Compound  Space group  System  Method  Result  lab value
TiZr2S5Se  Cm  -2.25% biaxial strain in the (001) plane  HSE06+D3(BJ)  calculated band gap 0.99 eV  -
LaPdAuSn2  P4/nmm  -  TPSS  calculated band gap 0.00 eV  -
Ruddlesden-Popper Ba4Zr3S10  I4/mmm  -  DFT (r2SCAN)  calculated lowest direct bandgap 1.137 eV  -
Ge3SSe3Te2  P3m1  -  r2SCAN+D3(BJ)  density of states N(E) averaged over approximately E_F ± 0.2 eV 0.425 states/eV per atom  -
NbPd2  Immm  [100] axis strained uniaxially by +3%  hybrid DFT (HSE06)  volume per atom 15.6 Å³/atom  -
γ′-Ni3Al  Pm-3m  [111] axis strained uniaxially by -1.6%  hybrid DFT (HSE06)  net magnetic moment μ 0.30 μB per atom  unstrained Ni3Al (L12, Pm-3m): saturation moment per atom 0.0575 μB
Ta5Co  P4/mmm  -  DFT (r2SCAN)  calculated band gap 0.00 eV  -
3R-CuInO2  -  -  MACE-MPA-0 (machine-learned potential)  volume per atom 14.4 Å³/atom  volume 13.60 Å³/atom (diffraction)